Calculated properties

Formula	Symmetry	Case	Method	Remark	Result	experiment
LiSb3O8	P21/c	-	r²SCAN	-	D_calc 6.11 g/cm^3; energy above the convex hull of competing phases -58 meV atom⁻¹; E_coh per atom 4.32 eV/atom	-
SbS₂	R3̄m, No. 166	-	linear response in PBEsol	-	electron-phonon coupling parameter λ_el-ph 1.29	-
KTa(PO4)2	R-3	-	r²SCAN	-	average volume per atom 15 Å³/atom	-
Pt₂NaSe₃	R3̄m, No. 166	-	r²SCAN+rVV10	without LO-TO splitting	highest Γ-point phonon frequency 228 1/cm	-
CrB-type yttrium monosilicide	-	-	r²SCAN	-	magnetization M 0.0 μB/atom	-
SbAsTe3	P3m1	-	r²SCAN	-	electron effective mass m* 0.13 m_e	-
Zn₂YSbO₆	R3, No. 146	-	a calculation of effective masses (r²SCAN on HSE06's structure, without spin-orbit coupling)	-	m_h* along the lightest direction 6.07 m_e; hole effective mass in the heaviest direction 6.38 m_e; vertical energy spacing from the valence band edge to the next band below 0.03 eV; minimum energy separation to the next conduction band for states near the CBM 3.42 eV; smallest separation ΔE_min to the next band for near-edge hole states 0.00 eV	-
AgCs₅Cl₄	R3̄m, No. 166	-	r²SCAN	-	D_calc 3.37 g/cm^3; energy above the convex hull of competing phases 42 meV atom⁻¹; E_coh per atom 2.90 eV/atom	-
CsZnPO4	Pnma	-	r²SCAN+rVV10	-	magnetization M 0.0 μB/atom	-
magnesium scandium selenide	Cmmm, No. 65	-	HSE06+D3	-	calculated minimum direct band gap 0.45 eV; D_calc 4.73 g/cm^3	MgSc2Se4 (Fd-3m): optical gap = 2.3 eV (a weak edge, below a stronger one near 2.8 eV, at 295 K, from a Tauc plot of absorption, on a powder)
PdCs₂At₆	I4/mmm, No. 139	-	r²SCAN+rVV10	-	magnetization M 0.0 μB/atom	-
Cd₂BaP₂	P3̄m1, No. 164	temperature: 300	Boltzmann equation in PET-OMat, on a structure that the potential relaxed and DFT didn't	-	relative coherence contribution to the lattice thermal conductivity at 300 K (BTE, machine-learned potential) 2 %; relative contribution of four-phonon processes to the scattering of heat-carrying modes at 300 K, from the Boltzmann transport equation with a machine-learned potential 21 %; MLIP-BTE mean free path Λ_50 at 50% thermal conductivity accumulation at 300 K 31.2 nm	-
Nb3TeBr7	P3m1	-	r²SCAN+rVV10	-	D_calc 5.34 g/cm^3; energy above the convex hull of competing phases 6 meV atom⁻¹; E_coh per atom 4.09 eV/atom	-
Zr2VRe3	R-3m	wavelength: 633, thickness: 10	r²SCAN	-	smallest principal value of ħω_p 4.32 eV; optical reflectivity at a wavelength of 633 nm 62 %; negative of the ratio of the real to the imaginary part of the permittivity at 633 nm 0.00; L* value 83; a* -1; colour coordinate b* 1	-
3R-zirconium dichloride	R3m, No. 160	temperature: 600, carriers: holes, doping: 20	r²SCAN	-	electronic contribution to the dielectric constant as entered in AMSET 8.8	-
Nb₃O₇Cl	Pnma, No. 62	-	r²SCAN	-	D_calc 4.31 g/cm^3; energy above the convex hull of competing phases -14 meV atom⁻¹; E_coh per atom 6.44 eV/atom	-